In experiments on KF2H (I4/mcm), the refractive index is 1.354 (single crystal, at 589 nm, in the basal plane). We ran DFT (PBEsol) on KF2H (space group P63/mmc) and found that its lowest zone-center optical phonon frequency (negative if imaginary) is 34.27 cm^-1, its average ε∞ is 1.719, its long-wavelength index of refraction (isotropic average) is 1.311 and its birefringence n∥ − n⊥ relative to the optic axis is 0.047.
When InV₄SiC₂ (space group P6̄m2, No. 187) is calculated with DFT (PBEsol), the C33 is 319.5 GPa, the C44 is 150.1 GPa, the polycrystalline Poisson's ratio ν (Hill average) is 0.237, the aggregate compressional wave velocity VP is 7.434 km/s, the transverse acoustic velocity vT in polycrystalline form is 4.362 km/s and the Debye temperature (elastic) is 628.9 K.
When Pb₂SrTl₂Se₄ (space group C2/m, No. 12) (fixed Cs₂SrPb₂Se₄ cell) is calculated with DFT (PBEsol), the lowest zone-center optical phonon frequency (negative if imaginary) is 18.00 cm^-1.
We ran DFT (PBEsol) on AuIr₂ (space group I4/mmm, No. 139) (remark: without LO-TO splitting) and found that its highest phonon wavenumber at q = 0 (without LO–TO splitting) is 197 cm^-1.
We ran DFT-LDA on SnHgLi₂SeTe₃ (space group Cm, No. 8) (+1.6% [010] uniaxial strain) and found that its volume is 29.4 Å3/atom.
When unstrained SnSe2 (P-3m1) is measured, the band gap is 1.2 eV (300 K, optical absorption). When 1T-SnSe2 (space group P-3m1) (+3% uniaxial strain along [11-20]) is calculated with rVV10, the theoretical band gap is 0.00 eV.
When VGeO₄ (space group I4̄, No. 82) (-3% [001] uniaxial strain) is calculated with DFT (r2SCAN), the lowest zone-center optical phonon frequency (negative if imaginary) is 134.0 cm^-1.
We ran r2SCANh on Hg₂SiSe₂S₂ (space group P1, No. 1) and found that its theoretical band gap is 1.87 eV.